First-principles data

At the DFT (PBEsol) level, the (110) surface of zinc-blende InP (F-43m) (4.2 Å film) shows a specific surface energy of 0.57 J/m^2. In experiments on the (110) surface of InP (F-43m), the surface energy is 0.86 J/m² (single crystal, (110) face, indentation bend fracture).

At the PBE+D3(BJ) level, the (11-20) surface plane of trigonal In4As3Sb (P3m1, trigonal) (8.9 Å thick) shows a CBM depth below vacuum of 3.85 eV.

According to DFT (PBE), the (11-20) surface plane of hexagonal InCu2Sb (P-6m2, hexagonal) (12.6 Å thick) has a density of states within about 0.2 eV of the Fermi energy of 0.389 states/eV per atom.

At the HSE06 hybrid DFT level, the point defect Cu_{Cd} in rhombohedral Mg3CdS4 (R3m, rhombohedral) (-1.5% (111) epitaxial strain, dopant fraction 1/4) (remark: doubtful) shows a total spin moment per cell of 1 μ_B.

At the r²SCAN+D3(BJ) level, the point defect Ga_{Hf} in rhombohedral Mg2HfSiO6 (R3, rhombohedral) (on 1 of 4 sublattice sites) shows a total spin moment per cell of 1 μ_B and a largest on-site spin moment of 0.095 μ_B.

At the DFT (PBEsol) level, orthorhombic Li2La2Si2Ge (Cmc2_1, orthorhombic) shows an excess enthalpy over a mechanical mixture of Cmcm Li2La2Ge3 and Cmcm Li2La2Si3 of 16.47 meV/atom.

At the DFT (PBEsol) level, monoclinic Y2Sc2AlInN6 (P2/m, monoclinic) shows an average electron effective mass of 0.36 m0.

At the DFT (PBE) level, trigonal ZnCd3Se2Te2 (P3m1, trigonal) shows a unit cell dimension a of 4.447 Å and a length of lattice vector c of 14.66 Å.

According to PBE+D3(BJ), tetragonal Cu2STe (P4mm, tetragonal) has a unit cell dimension a of 3.679 Å and a length of lattice vector c of 5.414 Å.

At the DFT (PBEsol) level, the point defect Zr_{Al} (site 1 of 3) in rhombohedral InAl3O6 (R3, rhombohedral) (on 1 of 12 sublattice sites) shows a substitution energy of 1.62 eV.

At the PBE0 level, triclinic Sn3Si5 (P1, triclinic) shows a computed electronic band gap of 1.44 eV.

According to PW91, orthorhombic Al3As2Sb (Imm2, orthorhombic) (remark: doubtful) has a harmonic mean of the directional hole effective masses of 0.205 m0.

At the DFT-LDA level, the point defect Br_{Se} (8-fold site) in orthorhombic Cu3Se2 (Cmm2, orthorhombic) (on 1 of 12 sublattice sites) (remark: doubtful: it includes the strain energy of another functional's geometry) shows a substitution energy of -0.11 eV.

At the DFT (PBEsol) level, the point defect As_{Se} in 2H-zinc(II) selenide (+2% (0001) epitaxial strain, dopant fraction 1/18) shows a computed maximum gap around the Fermi energy of 1.056 eV and a computed energy separation between the highest filled and lowest empty states of 0.000 eV. In experiments on undoped ZnSe (wurtzite, P63mc), the band gap is 2.83 eV (300 K).

At the PBEsol0 level, Ge3Si3N8 (C2) shows a computed maximum gap around the Fermi energy of 5.290 eV and a computed energy separation between the highest filled and lowest empty states of 5.290 eV.

At the HSE06 hybrid DFT level, the (010) surface plane of monoclinic In3PAsSb (Cm, monoclinic) (6.5 Å thick) shows an IP of 5.28 eV.

At the PBEsol+D3(BJ) level, the (11-20) surface plane of trigonal Cd3SSeTe (P3m1, trigonal) (6.6 Å thick) shows an IP of 5.63 eV.

At the DFT (PBEsol) level, the point defect C_{N} in hexagonal TaWN2 (P-6m2, hexagonal) (on 1 of 18 sublattice sites) shows a density of states within about 0.4 eV of the Fermi energy of 0.371 states/eV per atom.

According to SevenNet-0 (machine-learned potential), monoclinic Ga2Al3NP4 (Cm, monoclinic) has an atomic volume of 18.5 Å^3/atom.

At the r2SCAN meta-GGA level, triclinic HfSnTeSSe2 (P1, triclinic) shows a computed electronic band gap of 0.93 eV.

At the DFT (PBEsol) level, the (11-20) surface of LiCuClBr (P3m1) (9.7 Å film) shows an IP of 5.19 eV.

At the SevenNet-0+D3(BJ) (machine-learned potential) level, a neutral Hg vacancy in CdHgSTe (R3m) (28-atom cell, from the pure elements) shows an E_form of 1.00 eV.

According to WC, Na3As-type rubidium arsenide (P6_3/mmc, hexagonal) has a computed electronic band gap of 0.00 eV.

According to DFT (PBE), N substituting for O (4-fold site) in NaLiNb2O6 (R3) (1 in 24) (remark: doubtful: it includes the strain energy of another functional's geometry) has a substitution energy of 4.94 eV.

At the r²SCAN+D3(BJ)-ATM level, the (010) surface plane of orthorhombic barium zinc fluoride (Cmc2_1, orthorhombic) (21.8 Å thick) shows an IP of 7.56 eV.

According to DFT (PBE), a neutral As-on-P antisite in InAlPAs (Pmm2) (32-atom cell) has a mean radial shift ⟨Δr⟩ of the defect's first neighbours (negative if inward) of 0.068 Å and a displacement d_max of the most displaced host atom of 0.076 Å.

According to AM05, Al substituting for Si in Si4Ge3C (P-43m) (25% Al) has a density of states within about 0.4 eV of the Fermi energy of 0.273 states/eV per atom.

According to DFT (PBE), the (001) surface plane of rock salt scandium mononitride (Fm-3m, cubic) (11.3 Å thick) (remark: doubtful: the gap is so narrow that the bands may be crossed or inverted) has a computed electronic band gap of 0.02 eV. Measurements on bulk ScN (Fm-3m) find a band gap of 0.9 eV.

At the PBE+D3(BJ) level, a two-dimensional (2D) nanosheet of trigonal In2GaS4 (P3m1, trigonal) (N = 2 layers) shows a cleavage energy of 0.31 J/m^2.

At the PET-OMAD-S (machine-learned potential) level, the point defect Bi_{Sn} in monoclinic SnSi3 (P2_1/m, monoclinic) (on 1 of 8 sublattice sites) shows a substitution energy of 0.74 eV.

At the DFT (PBEsol) level, the (010) surface plane of orthorhombic Ag2GeS3 (Cmc2_1, orthorhombic) (3.5 Å thick) shows a computed electronic band gap of 1.46 eV. In experiments on bulk Ag2GeS3 (Cmc21), the band gap is 1.98 eV (optical absorption edge).

According to r2SCAN meta-GGA, tetragonal SrCaTi2O6 (I-42m, tetragonal) has a computed electronic band gap of 2.53 eV.